Simulation summary

GaIn₂As₂Sb (P3m1) by PBEsol -> N(E) within ~0.2 eV of E_F 0.069 states/eV per atom
SnSb₂Te₄, 2D form by PBEsol -> ionisation energy 4.83 eV
MgZn2Se3 (P3m1) by LDA (remark: doubtful) -> lowest zone-center optical phonon frequency (negative if imaginary) 42.57 cm⁻¹
Zn₂Cd₃S₃Se₂ (R3m), -4.5% uniaxial strain along [1-100] by PBEsol -> cell volume per atom 23.5 Å³ per atom
In2AlP3 (P-3m1) by PBEsol -> heat of formation -0.12 eV per atom
In₂GeSiO₇ (Cm), -1.5% biaxial strain in the (001) plane by PBE -> cell volume per atom 12.7 Å³ per atom
delta′-Ti2N (I41/amd), -1.5% biaxial strain in the (100) plane by PBEsol -> c lattice constant 8.649 angstrom, volumetric mass density 5.016 g/cm3, mean nearest-neighbour (NN) spacing 2.019 angstrom, shortest N nearest-neighbour distance 2.018 angstrom, longest N bond length in the first coordination shell 2.079 angstrom, strain along the (100) plane normal 0.877 % [measured: unstrained Ti2N (P42/mnm): density = 4.91 g/cm³ (X-ray density); unstrained Ti2N (δ', I41/amd): a = 4.144, c = 8.787 Å]
InGaP2 (P3m1), -1.6% biaxial strain in the (0001) plane by GFN1-xTB (tight binding) -> energy relative to the unstrained structure 5.686 meV atom⁻¹, average in-plane normal stress (+ tensile, − compressive) -2.407 GPa
cubic CaTiO3 (Pm-3m) by MACE-MPA-0+D3(BJ) (machine-learned potential) -> cell volume per atom 11.5 Å³ per atom [measured: CaTiO3 (Pnma): volume = 11.17 Å³/atom (diffraction)]
TaCu (R-3m) by PBEsol -> N(E) within ~0.2 eV of E_F 0.756 states/eV per atom, mean carrier speed at the Fermi energy 5.237 10⁵ m/s
Ag₂ClI (R3̄m) by PET-OMat-S (machine-learned potential) -> elastic modulus C44 6.95 GPa, ν (Hill average) 0.405, v_L (polycrystal) 2.819 km s⁻¹, transverse acoustic velocity v_T in polycrystalline form 1.127 km s⁻¹, Debye temperature from elastic constants 129.0 K
AlGaSeS (P3m1) by PBEsol -> conduction-band effective mass 0.52 mₑ
HfSi₂O₆ (C222), +3.6% shear strain between [100] and [010] by PBE -> conduction-band effective mass 0.59 mₑ
TiWO₄ (I4̄m2), +2% biaxial strain in the (001) plane by PBE -> strain along the (001) plane normal -0.703 %
O3-VNaO₂ by PBE+U (remark: not the ground state) -> magnetic moment per atom 0.50 μB/atom
VTe₂, 2D form by PBE (remark: doubtful) -> N(E) within ~0.2 eV of E_F 0.600 states/eV per atom, degree of spin polarisation around E_F 2.02 %
RuBiO₃ (R3c) by MS2 -> theoretical band-gap energy 0.00 eV
MgCdSSe (P3m1) by PBE -> conduction-band effective mass 0.16 mₑ
Mo₂TaSc (P2/m), +1% biaxial strain in the (001) plane by PBE -> cell volume per atom 17.7 Å³ per atom
MoSnSSe₃ (P3m1) by PET-OMAD-S (machine-learned potential) (remark: doubtful: it includes the strain energy of another functional's geometry) -> heat of formation -0.35 eV per atom
PtZrGe (F4̄3m), at 4 GPa by PBEsol -> length of lattice vector a 6.085 angstrom, volumetric mass density 10.58 g/cm3, mean nearest-neighbour (NN) spacing 2.635 angstrom, shortest Zr nearest-neighbour distance 2.635 angstrom, longest Zr bond length in the first coordination shell 2.635 angstrom, relative change in volume ΔV/V_0 -2.352 %
zincblende BP (F4̄3m) by PBEsol (remark: without LO-TO splitting) -> highest phonon wavenumber at q = 0 (without LO–TO splitting) 811 cm⁻¹ [measured: highest zone-centre phonon = 794 cm⁻¹ (zinc blende, 300 K, Raman scattering)]
CoMnF₄ (Cmmm), -1.6% uniaxial strain along [100] by PBEsol -> electronic DOS g(E_F) 0.402 states/eV per atom, degree of spin polarisation around E_F 100 %, largest single-site spin moment (m_max) 4.476 μ_B, energy relative to the unstrained structure 1.751 meV atom⁻¹, longitudinal stress in uniaxial tension (+) or compression (−) -2.249 GPa
InAlO3 (R-3c) by revPBE -> cell volume per atom 10.5 Å³ per atom
Al₂Ti₃V₃C₄ (P3m1) by TPSS -> N(E) within ~0.4 eV of E_F 0.436 states/eV per atom
In₃RbSe₂ (P6/mmm) by r2SCAN (remark: without LO-TO splitting) -> highest phonon wavenumber at q = 0 (without LO–TO splitting) 141 cm⁻¹
AlScYN₃ (Cm) by r2SCAN -> heat of formation -1.72 eV per atom
TaMo3As4 (P-6m2), +2% uniaxial strain along [0001], other dimensions held by PBE -> N(E) within ~0.2 eV of E_F 0.413 states/eV per atom, energy relative to the unstrained structure 7.176 meV atom⁻¹, longitudinal stress in uniaxial tension (+) or compression (−) 6.910 GPa
Al₂CTe (R3m) by PET-OMat-S (machine-learned potential) (remark: without LO-TO splitting) -> highest phonon wavenumber at q = 0 (without LO–TO splitting) 672 cm⁻¹
MoTiS₄ (Pm) by optB88-vdW -> theoretical band-gap energy 0.00 eV
TaNbO4 (Cmmm) by PBEsol -> cell volume per atom 11.7 Å³ per atom
PtTaGe (P4/nmm) by PBEsol -> N(E) within ~0.2 eV of E_F 0.662 states/eV per atom